First-principles data

PtCdBa3O6 (space group R-3c)
functional: r2SCAN
electrons per atom (filled shells, O 2p): 5.2
band centre from the valence band top (filled shells, O 2p): -2.51 eV

Cd3Au2Y3 (space group P-62m)
functional: r2SCAN
nearest neighbours (Y–Au): 2.98 Å
nearest neighbours (Cd–Cd): 3.00 Å

C8H12N2O4 (space group P-1)
functional: HSE06
theoretical least direct gap: 4.70 eV
theoretical band gap with spin-orbit coupling: 4.68 eV

Sn4RhCo (space group C2/c)
functional: r2SCAN
field gradient Vzz (Co): 6.01 ×10²¹ V/m²
field gradient's asymmetry (Co): 0.02
quadrupole coupling size (Co): 61.0 MHz
highest NQR line (Co): 13.1 MHz
field gradient Vzz (Rh): 1.67 ×10²¹ V/m²
field gradient's asymmetry (Rh): 0.81

CoNdB5O10 (space group P2_1/c)
functional: r²SCAN+U
Curie Weiss temperature without 4f moments: 8.1 K

dipalladium silicide (space group I4/mmm)
functional: r2SCAN
volume: 15.3 Å³ per atom
experimental value: Pd2Si (P-62m): volume = 13.94 Å³/atom (diffraction)

NiZn8Ga2 (space group C2/m)
functional: r2SCAN
volume: 15.0 Å³ per atom

ScSr2Sb2 (space group Ibam)
functional: r²SCAN+rVV10
mean Bader basin volume (Sr): 22.7 Å³
mean Bader basin volume (Sc): 14.8 Å³
mean Bader basin volume (Sb): 56.6 Å³

Rb2SnH4 (space group P21/m), 119Sn Mössbauer spectrum
functional: r2SCAN
isomer shift against CaSnO3 or SnO2 (Sn): 2.14 mm/s
quadrupole splitting (Sn): 1.95 mm/s
field gradient Vzz (Sn): -23.5 ×10²¹ V/m²
field gradient's asymmetry (Sn): 0.10

C12H14BrNO2 (space group P2_1)
functional: r²SCAN+rVV10
nearest neighbours (H–O): 0.98 Å
nearest neighbours (C–H): 1.08 Å
nearest neighbours (C–O): 1.22 Å
nearest neighbours (C–C): 1.38 Å
nearest neighbours (C–N): 1.40 Å
nearest neighbours (C–Br): 1.90 Å

Sc3SiN2 (space group P6_3/mmc)
functional: r2SCAN
mean Bader basin volume (Sc): 9.6 Å³
mean Bader basin volume (Si): 25.4 Å³
mean Bader basin volume (N): 14.3 Å³

AgGdPbS3 (space group C2/m)
functional: HSE06
theoretical band gap: 1.99 eV